{"compound": "Sc₅PdSn₄", "space_group": "P4/mmm", "method": "PBEsol+DMFT", "calculated Eg [eV]": 0.00}
{"compound": "Pd₈SbP₂", "space_group": "C2/m", "system": "(100) plane strained biaxially by +0.75%", "method": "HSE06 hybrid DFT", "calculated Eg [eV]": 0.00}
{"compound": "Cs₃TaO₄", "space_group": "I4̄2m", "method": "DFT (PBEsol)", "calculated Eg [eV]": 3.13}
{"compound": "In4GaN5", "space_group": "I-4m2", "experiment": "Ga0.2In0.8N (alloy, P63mc): band gap 0.98 eV (film, 10 K, photoluminescence)", "method": "HSE06 hybrid DFT", "calculated Eg [eV]": 0.79}
{"compound": "Ba₃Tb₂O₅Cl₂", "space_group": "I4/mmm", "system": "+2.4% biaxial strain parallel to (110), zero out-of-plane strain", "method": "r2SCAN meta-GGA", "calculated Eg [eV]": 1.20}
{"compound": "K₅CuAs₂", "space_group": "R3̄m", "method": "HSE06 hybrid DFT", "calculated Eg [eV]": 1.30}
{"compound": "Ir₂GaB₂", "space_group": "I4/mmm", "method": "OFR2", "calculated Eg [eV]": 0.00}
{"compound": "ThOF₂", "space_group": "Pmmn", "method": "HSE06 hybrid DFT", "calculated Eg [eV]": 6.51}
{"compound": "SrSc₂ZrO₆", "space_group": "P4/mmm", "method": "TM", "calculated Eg [eV]": 1.35}
{"compound": "wurtzite ZnSe", "system": "-1.5% [11̄00] uniaxial strain", "experiment": "unstrained ZnSe (wurtzite, P63mc): band gap 2.83 eV", "method": "r2SCAN meta-GGA", "calculated Eg [eV]": 1.87}
{"compound": "Pb₃STeSe", "space_group": "C2/m", "system": "(100) plane strained biaxially by -2.4%", "method": "r2SCAN meta-GGA", "calculated Eg [eV]": 0.45}
{"compound": "Ti4CrN4", "space_group": "I4/m", "system": "+3.6% biaxial strain in the (001) plane, other dimensions held", "method": "HISS", "calculated Eg [eV]": 0.00}